DFT results

Experimentally, ZnAu3 (Cmce) has a volume of 16.26 Å³/atom (diffraction).
Task: estimate the MS2 result for ZnAu3 intermetallic (Pm-3m).
Answer: cell volume per atom 16.3 Å3/atom

In experiments on BaTe (Fm-3m) at ambient pressure, the volume is 42.62 Å³/atom (diffraction).
Task: estimate the WC result for B2 BaTe (external pressure of 6 GPa).
Answer: cell volume per atom 32.1 Å3/atom

Task: estimate the r2SCANh result for Al2AsSb (P-4m2) (ε_biax = -1.2% in the (001) plane).
Answer: cell volume per atom 25.5 Å3/atom

Q: What does MS-PBEl give for Cr4Ru intermetallic (I4/m) (ε_biax = +2% in the (001) plane)?
A: The cell volume per atom is 12.0 Å3/atom.

Q: What does TM give for barium platinum silicide (BaPtSi3) (I4mm)?
A: The cell volume per atom is 19.1 Å3/atom.

Q: What does r2SCAN give for Mo4Ag intermetallic (P-1)?
A: The cell volume per atom is 16.0 Å3/atom.

As measured, BaS2 (C2/c) has a volume of 29.04 Å³/atom (diffraction).
Q: What does SevenNet-l3i5 (machine-learned potential) give for barium sulfide (BaS2) (Immm)?
A: The cell volume per atom is 30.9 Å3/atom.

Task: estimate the rMS-RPBEl result for TaIrPtNi intermetallic (Pmmm).
Answer: cell volume per atom 14.1 Å3/atom

Task: estimate the rSCAN result for AuAgIn intermetallic (F-43m).
Answer: cell volume per atom 22.2 Å3/atom

In experiments on PtSn (P63/mmc), the volume is 19.81 Å³/atom (diffraction).
Task: estimate the r2SCAN result for NiAs-type PtSn.
Answer: cell volume per atom 20.3 Å3/atom

Task: estimate the r2SCAN result for lanthanum yttrium sulfide (La3YS6) (P3m1).
Answer: cell volume per atom 26.1 Å3/atom

Q: What does r2SCAN give for BeZn4SeTe4 (R3m)?
A: The cell volume per atom is 26.2 Å3/atom.